DFT results

| Formula | Space group | Case | Theory | Result | experiment |
|---|---|---|---|---|---|
| Rb2SnSeTe | P21/m | - | r²SCAN50 | calculated smallest direct gap 3.357 eV; median energy of the optical transitions 6.273 eV | - |
| KAuTeSe2 | C2/c | - | PBEsol | calculated smallest direct gap 0.859 eV | - |
| C5H5Cl3Zr | P21/m | at 1.5 GPa | r²SCANh | calculated smallest direct gap 4.509 eV | - |
| MgZnSi2O6 | P3m1 | on the lattice of CdZnSi2O6 | LDA | calculated smallest direct gap 0.968 eV | - |
| rhombohedral LaGaO3 | R-3c | at 1.5 GPa | HSE06 | calculated smallest direct gap 5.718 eV | LaGaO3 (Pnma) at ambient pressure: band gap = 4.4 eV |
| Ag₃AuK₄S₈Zr₂ | C2 | uniaxial strain ε = -0.8% along [001] | PBE0-1/3 | calculated smallest direct gap 3.908 eV | - |
| AgBaN | C2/c | uniaxial strain ε = +1.2% along [010] | r2SCAN | calculated smallest direct gap 0.633 eV | - |
| AsCl₃ | P2₁/c | P = 8 GPa | GW (G₀W₀@r²SCAN) | calculated smallest direct gap 4.349 eV | - |